First-principles data

r2SCAN predicts that La2PtSi3 [C2221] has a mass per unit volume of 7.07 g/cm^3, a signed distance to the hull of all other phases (positive above) of 31 meV per atom, a cohesive energy per atom of 5.66 eV per atom and a N(E_F) of 0.35 per eV per atom.
r2SCAN+rVV10 gives Rb4C12(CO3) [Pm] an average volume per atom of 15.0 Å³ per atom.
r2SCAN+rVV10 predicts that PtAu2I2Cl2 [P-1] has a ΔH_f of -0.23 eV per atom.
r2SCAN predicts that Cu3O4 [I41/amd] has an average volume per atom of 9.8 Å³ per atom.
PBE gives UH2(BH4) [P-3m1] a mass per unit volume of 5.60 g/cm^3, a signed distance to the hull of all other phases (positive above) of 55 meV per atom, a cohesive energy per atom of 3.40 eV per atom and a N(E_F) of 0.43 per eV per atom.
r2SCAN gives ScWCo2B2 [Pmn21] a bulk modulus of 248 GPa.
r2SCAN gives Pt8Pb [I4/mmm] an average volume per atom of 16.1 Å³ per atom.
PBE gives Rh2Pd3In6 [P4/mmm] a mass per unit volume of 9.72 g/cm^3, a cohesive energy per atom of 3.73 eV per atom and a N(E_F) of 0.57 per eV per atom.
r2SCAN gives Co2GaGe2 [P3m1] a magnetic moment of 0.00 μ_B/atom.
HSE06 predicts that Ca4Bi2Se2S5 [R-3m] has a calculated energy band gap of 1.98 eV.
r2SCAN+D4 predicts that SeOBr2 [Pmn21] has a magnetic moment of 0.00 μ_B/atom.
PBE gives LiFe3O5 [P21] a mass per unit volume of 3.48 g/cm^3, a signed distance to the hull of all other phases (positive above) of 42 meV per atom and a cohesive energy per atom of 4.97 eV per atom.
PBE gives BaRu2P2 [I4/mmm] a mass per unit volume of 6.64 g/cm^3, a cohesive energy per atom of 5.43 eV per atom and a N(E_F) of 0.34 per eV per atom.
PBEsol, harmonic gives AgTaO3 [R-3c] a softest optical mode frequency at q = 0 in GGA-PBEsol (negative if unstable) of 37 cm⁻¹, an ω_max(Γ) (PBEsol, no NAC) of 900 cm⁻¹, a lowest phonon frequency at cell-doubling q-points (PBEsol, negative if imaginary) of -8 cm⁻¹, a most negative phonon frequency (PBEsol, 0 if no imaginary modes) of -8 cm⁻¹ and an ω_max (PBEsol phonons) of 900 cm⁻¹.
an optimally tuned hybrid (PBE-based, with a spin-orbit correction) predicts that Cs6AuSbTe [P-6] has a min. direct gap minus E_g (optimally tuned hybrid DFT) of 0.00 eV.
HSEsol gives Al2Se3 [P1] a calculated energy band gap of 3.01 eV. As measured, Al2Se3 (wurtzite, P63mc) has a band gap of 3.1 eV (298 K).
r2SCAN predicts that Hf2BSe MAX phase has a ΔH_f of -1.19 eV per atom.
HSE06 gives K2NaBiF6 [Fm-3m] a calculated energy band gap of 6.25 eV.
r2SCAN gives cubic antiperovskite Mg3AsN a mass per unit volume of 3.62 g/cm^3, a signed distance to the hull of all other phases (positive above) of -35 meV per atom and a cohesive energy per atom of 3.45 eV per atom.
a learned potential, Reuss's bound at 300 K, on a structure that the potential relaxed and DFT didn't predicts that Fe2Mo3O12 [Pbcn] has a Reuss bulk modulus at 300 K from a machine-learning interatomic potential of 33 GPa.
r2SCAN predicts that MoIr [P4/mmm] has a bulk modulus of 335 GPa.
HSE06 gives KN3 [P2/m] a calculated E_g^dir of 5.11 eV.
r2SCAN predicts that LaZr2S4 [P2/m] has a calculated energy band gap of 0.00 eV.
r2SCAN predicts that Y4AsP3 [R-3m] has a mass per unit volume of 4.65 g/cm^3, a signed distance to the hull of all other phases (positive above) of 2 meV per atom, a cohesive energy per atom of 5.54 eV per atom and a N(E_F) of 0.08 per eV per atom.
HSE06 predicts that Tl3TaO4 [P21] has a magnetic moment of 0.00 μ_B/atom.
HSE06 gives orthorhombic Li2NiO2 a calculated energy band gap of 3.82 eV.
HSE06 predicts that ScAlN2 [R-3m] has a calculated energy band gap of 1.91 eV.
r2SCAN gives VPt2 [Cmcm] a ΔH_f of -0.60 eV per atom. Experiment gives VPt2 (Immm) a formation enthalpy of -111.6 kJ/mol (direct synthesis calorimetry at 1473 K).
r2SCAN+rVV10 predicts that GdBiS3 [R3c] has a calculated E_g^dir of 2.05 eV.
PBE gives Na2Co3S6 [P-31m] a S p contribution to the DOS at the Fermi level of 50 %.
r2SCAN gives SrAlGeH [P3m1] an average volume per atom of 19.4 Å³ per atom.
r2SCAN gives Mn6ZnInC2 [Fm-3m] an average volume per atom of 13.1 Å³ per atom.